{"compound": "Al4Rh4Ir4Cd3Mg", "space_group": "P-43m, no. 215", "method": "r²SCAN", "heat of formation [eV atom⁻¹]": -0.5}
{"compound": "AgAuHf", "space_group": "P4/nmm, no. 129", "system": "(100) face, film thickness 5.1 Å", "method": "GGA-PBEsol", "E_surf [J/m²]": 1.8}
{"compound": "TaAgSrS4", "space_group": "P2_1/m, no. 11", "system": "(001) face, film thickness 7.7 Å", "method": "HISS+SOC", "EA [eV]": 3.1}
{"compound": "Ba3Sr3As4P2", "space_group": "P-62m", "system": "neutral Cu interstitial, 36-atom cell", "method": "r²SCAN", "maximum host-atom displacement Δr_max [angstrom]": 0.443}
{"compound": "CsTaSBr4", "space_group": "C2", "system": "(100) surface, 16.9 Å film", "method": "GGA-PBEsol", "average nearest-neighbor distance [angstrom]": 2.584, "slab thickness between the outermost nuclei [angstrom]": 15.29, "minimum nearest-neighbour distance [angstrom]": 2.174}
{"compound": "Ga2Al2La3", "space_group": "Immm, no. 71", "method": "r²SCAN+SOC", "calculated energy band gap [eV]": 0.0}
{"compound": "TiSi", "space_group": "Cmmm", "system": "(100) surface, 12.6 Å film", "method": "r²SCAN", "calculated energy band gap [eV]": 0.0, "lab value": "bulk TiSi (Pnma): band gap 0 eV (metallic, no gap)"}
{"compound": "IrB", "space_group": "P6_3/mmc, no. 194", "system": "neutral iridium vacancy (V(Ir)), 32 atoms per supercell", "method": "r²SCAN", "N(E) within ~0.4 eV of EF [states/eV per atom]": 0.191}
{"compound": "La2OSe2", "space_group": "Ibam, no. 72", "system": "sulfur atom occupying a selenium lattice site (S(Se)), 1/12 substitution", "method": "GGA-PBEsol", "unit cell dimension a [angstrom]": 6.458, "lattice constant b [angstrom]": 12.06, "c lattice constant [angstrom]": 5.998, "⟨dNN⟩ (dopant site, 7-fold coordination) [angstrom]": 3.071, "atomic volume change ΔΩ/Ω0 [%]": -0.638}
{"compound": "Cd9Se3Te5S", "space_group": "P3, no. 143", "system": "long dopant–dopant distance", "method": "Stillinger-Weber (force field)", "defect pairing energy (negative when pairing is favourable) [eV]": -0.022}
{"compound": "FeTaZr2", "space_group": "P4mm, no. 99", "system": "(110) face, film thickness 6.6 Å", "method": "GGA-PBEsol", "WF [eV]": 4.0}
{"compound": "Zn2AgMg4Sr", "space_group": "R-3m, no. 166", "system": "cadmium atom occupying a silver lattice site (Cd(Ag)), 25% Cd-doped", "method": "r²SCAN+SOC", "N(E) within ~0.4 eV of EF [states/eV per atom]": 0.387}
{"compound": "Ni2La2AsP", "space_group": "P-6m2, no. 187", "system": "neutral nickel vacancy (V(Ni)) (next to 3 P), 24 atoms per supercell", "method": "r²SCAN", "N(E) within ~0.4 eV of EF [states/eV per atom]": 0.482}
{"compound": "AlLuC", "space_group": "P2_1/m, no. 11", "method": "GGA-PBEsol", "calculated energy band gap [eV]": 0.0}
{"compound": "Sr2Pd6CuAg3", "space_group": "P-6m2", "method": "BEEF-vdW", "average volume per atom [Å³ per atom]": 20}
{"compound": "InNiCoHf", "space_group": "F-43m, no. 216", "system": "(110) face, film thickness 6.6 Å", "method": "r²SCAN", "magnetization M [Bohr magnetons per atom]": 0.3}
{"compound": "AuPt2Sc3", "space_group": "P4/mmm, no. 123", "system": "neutral gold-on-platinum antisite defect (Au(Pt)), pure-element reservoirs, 24-atom supercell", "method": "HSE", "remark": "doubtful: it includes the strain energy of another functional's geometry", "ΔEf [eV]": 1.1}
{"compound": "ReK2RbO4", "space_group": "I-4, no. 82", "method": "GGA-PBEsol", "heat of formation [eV atom⁻¹]": -1.7}
{"compound": "PdSr2Ba3", "space_group": "Immm, no. 71", "system": "(010) face, film thickness 9.3 Å", "method": "GGA-PBEsol", "E_surf [J/m²]": 0.4}
{"compound": "AlHf2C MAX phase", "system": "(10-10) face, film thickness 11.2 Å", "method": "vdW-DF3-opt2", "WF [eV]": 4.1}
{"compound": "RhLiNa2H6", "space_group": "Fm-3m, no. 225", "method": "r²SCAN", "heat of formation [eV atom⁻¹]": -0.4}
{"compound": "Au2Pd5Te", "space_group": "I4/mmm, no. 139", "system": "(100) face, film thickness 4.1 Å", "method": "HSE", "remark": "doubtful: it includes the strain energy of another functional's geometry", "E_surf [J/m²]": 1.1}
{"compound": "Mg5CaSe6", "space_group": "C2/m, no. 12", "system": "(010) face, film thickness 5.9 Å", "method": "PET-MAD-S 1.6 (machine-learned potential)", "E_surf [J/m²]": 1.1}
{"compound": "Cd3S2Te", "space_group": "Fdd2, no. 43", "system": "(010) face, film thickness 12.8 Å", "method": "HISS+SOC", "EA [eV]": 4.0}
{"compound": "BiSrO2Cl", "space_group": "P2_1/m, no. 11", "system": "(010) face, film thickness 4.2 Å", "method": "HSE", "calculated energy band gap [eV]": 4.2, "lab value": "bulk BiSrO2Cl (Cmcm): band gap 3.5 eV (powder)"}
{"compound": "Sr2Zn2HgAl", "space_group": "P-6m2", "method": "PET-MAD-S 1.6 (machine-learned potential)", "elastic tensor component C44 [GPa]": 21.60, "Γ-point frequency of the computational cell's topmost phonon branch [cm^-1]": 203.6, "Poisson's ratio from the Hill-averaged bulk and shear moduli": 0.291, "longitudinal wave speed cL in a polycrystal [km/s]": 3.210, "vt (polycrystal) [km/s]": 1.743, "θD^el [K]": 194.5}
{"compound": "Pd2Pt2Ca2P3", "space_group": "I-4m2, no. 119", "method": "BLYP", "remark": "doubtful: it includes the strain energy of another functional's geometry", "heat of formation [eV atom⁻¹]": -0.9}
{"compound": "PVS4", "space_group": "C2/m, no. 12", "system": "two-dimensional crystal, layer number N = 1", "method": "HSE06+D3(BJ)", "maximum spin magnetic moment on a single atom [Bohr magnetons]": 1.897}
{"compound": "AlCuNi2", "space_group": "I-4m2, no. 119", "method": "GGA-PBEsol", "unit cell dimension a [angstrom]": 3.557, "c lattice constant [angstrom]": 7.117}
{"compound": "Cd5MgTe6", "space_group": "R3, no. 146", "system": "indium atom occupying a cadmium lattice site (In(Cd)) (site 1 of 3), 1/10 substitution", "method": "GGA-PBEsol", "calculated widest gap in the density of states around EF [eV]": 0.745, "calculated ε(lowest unoccupied) − ε(highest occupied) [eV]": 0.000}
{"compound": "AuCa2Ge2", "space_group": "C2/m, no. 12", "system": "(010) face, film thickness 4.4 Å", "method": "r²SCAN", "average nearest-neighbor distance [angstrom]": 2.651, "slab thickness between the outermost nuclei [angstrom]": 2.813, "minimum nearest-neighbour distance [angstrom]": 2.332}
{"compound": "BaPt4Al4", "space_group": "I4/m", "method": "r²SCAN", "N(E) within ~0.2 eV of EF [states/eV per atom]": 0.328}